Computed values

Zn5MgSe2Te4 (P3m1), uniaxial strain ∥ [1-100]: +1.5% by HSE06 -> calculated direct gap Eg,dir 1.619 eV, strain energy per atom 1.070 meV/atom, uniaxial stress (+ tensile, − compressive) 0.897 GPa
scandium indium lead bromide ScInPbBr6 (P312) by LDA (remark: doubtful: it includes the strain energy of another functional's geometry) -> E_f -1.46 eV/atom
intermetallic PdCoSn (P4/nmm) by MACE-MPA-0 (machine-learned potential) (remark: without LO-TO splitting) -> top zone-centre optical mode 212 1/cm
hcp Fe by LDA -> DOS near EF (about ±0.2 eV) 1.116 states/eV per atom, mean Fermi velocity ⟨vF⟩ 3.860 10⁵ m/s
Mn2SbBi (R-3m) by PBEsol+SOC -> net spin moment 1.97 μ_B/atom
β-BaB2O4, uniaxial strain ∥ [0001]: +1% by r2SCAN -> unit-cell edge length a 12.55 angstrom, c 12.83 angstrom, volumetric mass density 3.806 g/cm3, mean NN distance 1.531 angstrom, smallest first-neighbour distance of oxygen 1.318 angstrom, maximum first-shell bond length around oxygen 1.415 angstrom; vs experimental value: unstrained BaB2O4 (R3c): a = 12.53, c = 12.657 Å (163 K, diffraction); unstrained BaB2O4 (β, R3c): density 3.849 g/cm³
TaTi (P4/nmm), +1.5% biaxial strain in the (100) plane by r2SCAN -> DOS near EF (about ±0.2 eV) 1.761 states/eV per atom, mean Fermi velocity ⟨vF⟩ 3.316 10⁵ m/s, strain energy per atom 3.631 meV/atom, mean in-plane stress σ∥ (positive = tensile) 2.214 GPa
GdKS2 (R-3m) by LDA -> maximum local spin moment 6.910 Bohr magnetons
intermetallic Ti2CrPt9 (P4/mmm) by TM (remark: doubtful: it includes the strain energy of another functional's geometry) -> E_f -0.66 eV/atom
lead mercury tin sulfide Pb2HgSnS4 (Pmm2) by SCAN -> DOS near EF (about ±0.2 eV) 0.098 states/eV per atom
intermetallic Zr2MnCu (Immm), biaxially strained by -1.5% in the (001) plane by MACE-MPA-0 (machine-learned potential) -> strain energy per atom 4.116 meV/atom, mean in-plane stress σ∥ (positive = tensile) -2.596 GPa
gamma-TeO2 (P212121), +2% uniaxial strain along [001], other dimensions held by HSE06 -> median energy of optical transitions 8.251 eV, strain energy per atom 0.362 meV/atom, uniaxial stress (+ tensile, − compressive) 0.348 GPa
β-tetrathiafulvalene (C6H4S4), at 1.5 GPa by r2SCAN+D3(BJ) -> mean atomic volume 12.9 Å³/atom; vs experimental value: C6H4S4 (P-1) at ambient pressure: volume 14.46 Å³/atom (100 K, diffraction)
Z-phase CrTaN by PET-OMat-S (machine-learned potential) -> single-crystal elastic constant C44 119.2 GPa, ν (Hill average) 0.274, longitudinal acoustic velocity (polycrystalline average) 6.531 km s⁻¹, vt (polycrystal) 3.644 km s⁻¹, Debye temperature derived from elastic moduli 539.3 K
calcium titanium oxide Ca2TiO4 (P4_122), uniaxial strain ∥ [001]: +1.5% by r2SCAN -> electron effective mass 1.45 m_0
ordered Na0.5Li0.5In0.5Ga0.5S2 (C2) by r2SCAN (remark: doubtful: it includes the strain energy of another functional's geometry) -> E_f -1.08 eV/atom
LaAsO3 (R3m), on the lattice of LuAsO3 by PBEsol0+SOC -> calculated direct gap Eg,dir 5.537 eV, single-crystal elastic constant C11 167.4 GPa, single-crystal elastic constant C12 278.3 GPa, single-crystal elastic constant C13 122.1 GPa, single-crystal elastic constant C33 12.25 GPa, single-crystal elastic constant C44 -11.78 GPa
zinc molybdenum oxide ZnMoO4 (C2/c) by r2SCAN -> reciprocal of the direction-averaged inverse hole effective mass 1.446 m_0
In4AsSb3 (Fmm2) by PET-OMat-S (machine-learned potential) -> mean atomic volume 34.7 Å³/atom
H4MnAs3NS6 (R3), biaxially strained by +1.5% in the (0001) plane by r2SCAN+rVV10 -> electron effective mass 0.88 m_0
Hg2Cd3Se4Te (Imm2) by r2SCAN -> unit-cell edge length a 4.426 angstrom, cell length b 4.428 angstrom, c 31.00 angstrom, volumetric mass density 6.460 g/cm3, mean NN distance 2.688 angstrom, smallest first-neighbour distance of cadmium 2.663 angstrom
SnGe4Si7 (Cm) by HSE06@PBE -> calculated direct gap Eg,dir 0.797 eV
strontium tungsten oxide Sr2WO4 (I4/mmm), biaxially strained by +1% in the (100) plane by r2SCAN -> strain along the (100) plane normal -0.881 %
AlNaSiO4 (I-4), same cell size and shape as AgAlSiO4 by HSEsol -> calculated direct gap Eg,dir 6.668 eV